compound	space group	system	experimental value	functional	remark	result
MgAs2	I4122	-	-	DFT (PBEsol)	-	theoretical largest spacing between adjacent energy levels near the Fermi level 0.727 eV; theoretical occupied-unoccupied gap 0.727 eV
LaAuO3	P21/m	neutral Cu interstitial, 30-atom cell	-	DFT (PBEsol)	doubtful	theoretical largest spacing between adjacent energy levels near the Fermi level 1.132 eV
zinc-blende SiGe	-	Se incorporated on the Ge sublattice, 1 in every 27 substituted	Si0.5Ge0.5 (alloy, amorphous): optical gap = 1.45 eV (film, hydrogenated a-Si,Ge:H, about 50 at.% Ge, glow discharge, Tauc plot)	HSE06 hybrid DFT	-	theoretical largest spacing between adjacent energy levels near the Fermi level 0.365 eV
Fe2MgP2O8	P1	neutral Mg self-interstitial, supercell of 26 atoms	-	r²SCANh	doubtful	theoretical largest spacing between adjacent energy levels near the Fermi level 1.248 eV
HgMgTe2	C2/c	Al incorporated on the Mg sublattice, Al doping level: 25%	-	r2SCAN meta-GGA	-	theoretical largest spacing between adjacent energy levels near the Fermi level 0.725 eV; theoretical occupied-unoccupied gap 0.000 eV
Zr3GeO8	I-42m	Ru incorporated on the Ge sublattice, 1 in every 4 substituted	-	HSE06 hybrid DFT	-	theoretical largest spacing between adjacent energy levels near the Fermi level 3.205 eV; theoretical occupied-unoccupied gap 3.205 eV
K3NaZn2Sn2	Pm	neutral H interstitial, 32-atom cell	-	HSE06 hybrid DFT	doubtful: the k-mesh, or the interpolation on it, may be too coarse	theoretical largest spacing between adjacent energy levels near the Fermi level 0.298 eV; cell spin magnetic moment 1 μB
PdCs2H2	I4/mmm	neutral vacancy on the H sublattice, supercell of 25 atoms	-	optPBE-vdW	doubtful	theoretical largest spacing between adjacent energy levels near the Fermi level 0.679 eV
zinc-blende BP	F-43m	Cl substituting for P, 1 in 27	undoped BP (F-43m): band gap = 2.1 eV	r2SCAN meta-GGA	-	theoretical largest spacing between adjacent energy levels near the Fermi level 0.659 eV; theoretical occupied-unoccupied gap 0.000 eV
double perovskite strontium aluminum tantalate	-	Sn incorporated on the Ta sublattice, 1 in every 4 substituted	-	DFT (PBEsol)	-	theoretical largest spacing between adjacent energy levels near the Fermi level 3.721 eV; theoretical occupied-unoccupied gap 0.000 eV
YKSiS4	P21	Zr incorporated on the Y sublattice, 1 in every 4 substituted	-	r²SCAN+D3(BJ)	-	theoretical largest spacing between adjacent energy levels near the Fermi level 2.175 eV; theoretical occupied-unoccupied gap 0.628 eV
Al2InB3N6	Cm	neutral vacancy on the N sublattice (site 1 of 6), supercell of 36 atoms	-	HSE12s	-	theoretical largest spacing between adjacent energy levels near the Fermi level 0.997 eV; theoretical occupied-unoccupied gap 0.997 eV; cell spin magnetic moment 1 μB; maximum spin magnetic moment on a single atom 0.178 μB